DFT results

Cu2ZnSnSe4 (CZTSe) (I-42m, tetragonal), W-for-Cu substitution (W_Cu), on 1 of 8 sublattice sites by r2SCAN meta-GGA => lattice constant a 5.749 Å, c lattice constant 11.49 Å, mean dopant-site bond length (CN = 4) 2.412 Å, relative change in volume per atom 2.677 %
La2AsSe (C2/c, monoclinic) by GGA-PBEsol => electronic density of states near the Fermi level (within about 0.4 eV) 0.422 states/eV per atom
NbIr (P4/mmm, tetragonal), (101)-oriented surface, film thickness 9.1 Å by r2SCAN meta-GGA (remark: doubtful: the cells may differ in a second way, such as a distortion that only some of them made, so their differences needn't come from the stated change) => electronic density of states near the Fermi level (within about 0.2 eV) 0.833 states/eV per atom
high-temperature hexagonal barium aluminate by AM05 => calculated largest eigenvalue gap in the neighborhood of the Fermi level 4.140 eV, calculated gap between the highest occupied and lowest unoccupied levels 4.140 eV; vs experimental value: BaAl2O4 (P63): optical gap 6.5 eV (roughly, at 10 K, by ultraviolet excitation spectroscopy, on a powder)
LaPt6Ge3Si (P-6m2, hexagonal), Al-for-Pt substitution (Al_Pt) (11-fold site), on 1 of 18 sublattice sites by GGA-PBEsol => electronic density of states near the Fermi level (within about 0.4 eV) 0.409 states/eV per atom
RhZnSn (F-43m), (110) surface, 6.4 Å film by r2SCAN meta-GGA => work function φ 4.46 eV
ZrCo4Au (F-43m, cubic) by AM05 => electronic density of states near the Fermi level (within about 0.4 eV) 1.306 states/eV per atom, spin polarisation of the electronic states near the Fermi level -66.53 %, maximum atom-resolved spin moment 1.349 Bohr magnetons
NbMo2Al8, (100)-oriented film, ~14 Å thick, indexed on the ordered crystal's axes, outermost Al replaced by Ti by GGA-PBEsol => average nearest-neighbor distance ⟨d_NN⟩ 2.642 Å, thickness t measured between outermost atomic centres 13.25 Å, separation between a replacement atom and the closest atom in the rest of the thin film 2.700 Å
Li4Ta7Nb5O32 (P1) by AM05 (remark: doubtful: it includes the strain energy of another functional's geometry) => energy relative to the composition-weighted average of LiNb3O8 and LiTa3O8 in their P21/c forms -0.425 meV/atom
Ca3SnF2 (Cmcm, orthorhombic), Cd-for-Ca substitution (Cd_Ca) (4-fold site), on 1 of 12 sublattice sites by HSE06 hybrid DFT (remark: doubtful: it includes the strain energy of another functional's geometry) => substitution energy E_sub 2.40 eV
Co3NiSi2 (Pmn21), Pd substituting for Co (site 2 of 3), 1 in 12 by PET-OMat-S (machine-learned potential) => substitution energy E_sub 0.16 eV
MgLa14Bi (P4/mmm, tetragonal), neutral La monovacancy (V_La) (site 5 of 5), 32 atoms per supercell, pure elements as reference by r2SCAN meta-GGA => formation energy 1.08 eV
Li3Al2GaS6 (Cm, monoclinic) by DFT-LDA (remark: doubtful) => hole effective mass (harmonic mean over directions) 0.595 m_e
ordered Mg0.2Cd0.8O (I4/mmm, tetragonal), (110)-oriented surface, film thickness 9.3 Å by HSE06 hybrid DFT => ionisation energy 5.26 eV
Nb2CSSe (P3m1, trigonal) by r2SCAN+D3(BJ) => lattice constant a 3.293 Å, c lattice constant 8.794 Å
rock-salt potassium bromide (Fm-3m, cubic) by PET-OMat-S (machine-learned potential) => volume 37.8 Å3/atom; vs experimental value: volume 35.69 Å³/atom (diffraction)
PbSnSTe (C2/m, monoclinic) by r2SCAN meta-GGA (remark: doubtful: the cell's symmetry or starting geometry may have kept it from a lower structure) => calculated energy band gap 0.39 eV
RhPt (R-3m), (10-11) surface, 9.4 Å film by r2SCAN meta-GGA => work function φ 5.36 eV
RuPt8 (I4/mmm, tetragonal) by SCAN+rVV10 => electronic density of states near the Fermi level (within about 0.4 eV) 1.437 states/eV per atom
ThCr2Si2-type LaCo2P2, (101)-oriented surface, film thickness 7.1 Å by SevenNet-0 (machine-learned potential) => γ_surf 0.97 J/m²
SnPb5O8 (P2/m) by r2SCAN meta-GGA => mean Pb–neighbor distance (6 nearest neighbors) 2.522 Å, mean Sn–neighbor distance (6 nearest neighbors) 2.120 Å
CaPtZnAl2 (I4mm, tetragonal), (100)-oriented surface, film thickness 12.4 Å by r2SCAN+rVV10 => electronic density of states near the Fermi level (within about 0.2 eV) 0.535 states/eV per atom
YCuSi3 (P2/m, monoclinic) by GGA-PBEsol => formation energy from the elements -0.51 eV per atom
YGa4Al (Pmma, orthorhombic), neutral Al self-interstitial (Al_i), 48 atoms per supercell, pure elements as reference by PET-OMAD-S (machine-learned potential) => formation energy -0.22 eV